Computed values

When AlSc2N3 (C2/m, #12) is calculated with PET-OMat-S (machine-learned potential), the compression modulus is 210 GPa. We ran PW91 on HgCsF3 (Pm-3m, #221) (keeping the CsPbF3 lattice) and found that its theoretical band gap is 0.78 eV. We ran DFT-r2SCAN on Sn2SeS3 (R-3m, #166) and found that its elastic stiffness c33 is 94.98 GPa, its elastic stiffness c44 is 26.35 GPa, its ν_VRH is 0.233, its polycrystalline longitudinal sound velocity is 4.165 km/s, its polycrystalline shear wave velocity is 2.458 km/s and its θ_D^el is 279.1 K. When TiHfN2 (P-6m2, #187) (-3% biaxial strain parallel to (10-10), zero out-of-plane strain) is calculated with DFT-PBE, the electronic density of states near the Fermi level (within about 0.2 eV) is 0.628 states/eV per atom, the spin polarization near the Fermi level is 10.16 % and the maximum spin magnetic moment on a single atom is 0.347 μB. When WTiCP (P-6m2, #187) is calculated with LAK (remark: doubtful: it includes the strain energy of another functional's geometry), the formation energy is -0.58 eV/atom. We ran DFT (LDA) on InGaSSe (Pm) (-0.75% uniaxial strain along [100]) and found that its theoretical band gap is 0.50 eV. When RhIr (P4/mmm, #123) (ε_biax = -2.25% in the (001) plane) is calculated with vdW-DF-cx, the electronic density of states near the Fermi level (within about 0.2 eV) is 1.072 states/eV per atom, the avg. Fermi velocity v_F is 6.272 10⁵ m/s, the strain energy E_s is 29.09 meV per atom and the mean in-plane normal stress in the tension-positive convention is -15.34 GPa. We ran SCAN on fct PtFe (under an applied pressure of 1.5 GPa) and found that its electronic density of states near the Fermi level (within about 0.2 eV) is 0.614 states/eV per atom, its avg. Fermi velocity v_F is 5.409 10⁵ m/s, its spin polarization near the Fermi level is -54.48 % and its maximum spin magnetic moment on a single atom is 3.261 μB. In the lab, PtFe (P4/mmm) shows an ordered moment of 2.8 μB (for Fe, by neutron diffraction, on a bulk sample). We ran DFT-PBEsol on V3WN4 (P-3m1, #164) and found that its formation energy is -1.13 eV/atom. When Ir3Ru4Re (P3m1, #156) (ε_biax = -3% in the (11-20) plane) is calculated with DFT-PBEsol, the lattice constant a is 2.669 Å, the lattice parameter c is 16.76 Å, the ρ is 18.27 g/cm³, the average distance from each atom to its closest neighbor is 2.580 Å, the minimum first-shell distance around Ru is 2.533 Å and the d_max from Ru to its first coordination shell is 2.779 Å. We ran DFT-PBE on CsCl-type RbBr (Pm-3m) and found that its theoretical smallest valence-to-conduction band gap at the same k-point is 4.369 eV. As measured, RbBr (NaCl structure, Fm-3m) has a band gap of 7.2 eV. When YSc2GaN4 (R-3m) (R-3m order with 20% unlike pairs) is calculated with DFT-PBEsol (remark: doubtful: it includes the strain energy of another functional's geometry), the E − E(R3m order, 20% unlike pairs) is 0.404 meV per atom. When Pb2ZrHfO6 (R3m) is calculated with MACE-MPA-0 (machine-learned potential), the V/N is 15.0 Å3/atom. We ran DFT-r2SCAN on Ca2Zn3Se2Te3 (R3m) and found that its formation energy is -1.05 eV/atom. We ran DFT-PBEsol on CrCs2S2 (Ibam, #72) and found that its electronic density of states near the Fermi level (within about 0.2 eV) is 0.518 states/eV per atom, its spin polarization near the Fermi level is 100 % and its maximum spin magnetic moment on a single atom is 3.409 μB. When ZnCdSe2 (R3m, #160) (ε_biax = +2% in the (0001) plane) is calculated with Stillinger-Weber (force field), the strain energy E_s is 7.956 meV per atom and the mean in-plane normal stress in the tension-positive convention is 2.488 GPa. When Cu7MnSb4 (Amm2, #38) (-2% strain applied along the [001] axis) is calculated with DFT-PBE, the V/N is 16.7 Å3/atom. When α-Ga2O3 (R-3c, #167) is calculated with DFT-PBEsol, the ρ is 6.394 g/cm³, the average distance from each atom to its closest neighbor is 1.932 Å, the lattice constant a is 5.006 Å, the lattice parameter c is 13.46 Å and the minimum distance from Ga to any other atom is 1.932 Å. Experiment gives it a density of 6.44 g/cm³ (alpha) and a = 4.982, c = 13.439 Å (corundum). When ReNCl4 (I4) (+2.4% uniaxial strain along [001]) is calculated with r²SCAN+rVV10, the lattice constant a is 8.132 Å, the lattice parameter c is 4.111 Å, the ρ is 4.179 g/cm³, the average distance from each atom to its closest neighbor is 2.085 Å, the minimum first-shell distance around Re is 1.673 Å and the d_max from Re to its first coordination shell is 1.673 Å. Experimentally, unstrained ReNCl4 (I4) has a = 8.267, c = 4.051 Å (crystal structure determination). We ran DFT-PBEsol on NbW2Ge6 (C222) and found that its ρ is 10.87 g/cm³, its average distance from each atom to its closest neighbor is 2.628 Å, its lattice constant a is 4.871 Å, its b-axis lattice constant is 8.384 Å, its lattice parameter c is 6.707 Å and its mean Ge-site bond distance (CN = 10) is 2.737 Å. We ran DFT-PBEsol on Sn3Ge3Si2 (Pmm2, #25) and found that its formation energy is 0.10 eV/atom. When Zn5S4Se (I-4m2, #119) (ε_biax = -2.4% in the (001) plane) is calculated with DFT-PBEsol, the theoretical smallest valence-to-conduction band gap at the same k-point is 1.800 eV. When a sheet of Fe2AsI (+1% uniaxial strain in its plane, at right angles to a shortest lattice vector, other dimensions held) is calculated with DFT-HSE06 (remark: doubtful: this k-mesh is coarse for a metal), the vacuum work function is 5.27 eV. We ran DFT-PBE on Co3TlN (Pm-3m) (spins ferromagnetic) (remark: doubtful) and found that its formation energy is 0.22 eV/atom.